1. Sn2Pb2CGe3 (space group R3m): DFT-LDA calculated VBM–CBM gap 0.00 eV
2. RuIrCo (space group P3m1), +2% [11-20] uniaxial strain, lateral dimensions fixed: DFT (PBEsol) calculated VBM–CBM gap 0.00 eV
3. InAlO3 (space group R3c), -2% biaxial strain in the (0001) plane: HSE06@PBE calculated VBM–CBM gap 4.22 eV
4. cubic BaZrO3 (space group Pm-3m), +2.4% uniaxial strain along [001]: PBE0@PBE calculated VBM–CBM gap 5.65 eV; vs measured: unstrained BaZrO3 (cubic perovskite, Pm-3m): band gap = 4.74 eV (UV-visible transmittance)
5. BaHg2CTe (space group P3m1): HSEsol calculated VBM–CBM gap 0.00 eV
6. Li6S2HI (space group C2), (001)-plane biaxial strain: +3%: HSE06@PBE calculated VBM–CBM gap 4.09 eV
7. ordered Si0.125Ge0.875 (space group Pmm2): DFT-LDA (remark: doubtful: so small a gap may close between the k-points) calculated VBM–CBM gap 0.05 eV
8. ZrCl4 (space group P2/c): HSE06@PBE calculated VBM–CBM gap 5.19 eV
9. NiMn (space group P-6m2): r²SCAN+rVV10 (remark: not the ground state; doubtful) calculated VBM–CBM gap 0.00 eV; vs measured: NiMn (L1_0, P4/mmm): band gap = 0 eV (a metal, no gap)
10. Pb2NiWO6 (space group Fm-3m): DFT (PBEsol) calculated VBM–CBM gap 0.96 eV
11. CdHg2 (space group P6/mmm): DFT-LDA calculated VBM–CBM gap 0.00 eV
12. SrBaDySbO6 (space group F-43m): DFT (PBE) calculated VBM–CBM gap 0.00 eV
13. NbSSe (space group P3m1), in the MoSSe lattice: HSE03 calculated VBM–CBM gap 0.00 eV
14. ordered Ge0.625Si0.375 (space group P3m1): GFN1-xTB (tight binding) calculated VBM–CBM gap 0.27 eV
15. ReSeTe, 2D sheet: r2SCAN meta-GGA calculated VBM–CBM gap 0.00 eV
16. GaSe (space group P-6m2): PBE+D3(BJ) calculated VBM–CBM gap 0.77 eV; vs measured: band gap = 1.98 eV (modulated reflectance at room temperature)